Compound, Symmetry, lab value, Theory, Remark, Result
Rb2CrCl4, Cmce, "Rb2CrCl4 (K2NiF4 type, I4/mmm): ordered moment 3.8 μB (for Cr, 4.3 K, neutron scattering); Rb2CrCl4 (phase not stated): saturation magnetisation 0.227 T", r2SCAN+rVV10, the magnetic order is undecided, maximum atomic magnetic moment μ_max 3.44 μ_B; saturation magnetic polarisation J_s 0.24 T; FM stabilisation energy against the most favourable competing order 0.0 meV per magnetic atom
RhAs, Pnma, volume 15.09 Å³/atom (diffraction), DFT-r2SCAN, -, volume per atom 15.6 Å³ per atom
LiNi2ZnH6, R3, -, DFT-r2SCAN, -, net magnetic moment μ 0.00 μB/atom
HoScO2Br2, Pmmn, -, DFT-HSE06, 4f levels left out, computed smallest direct gap 4.42 eV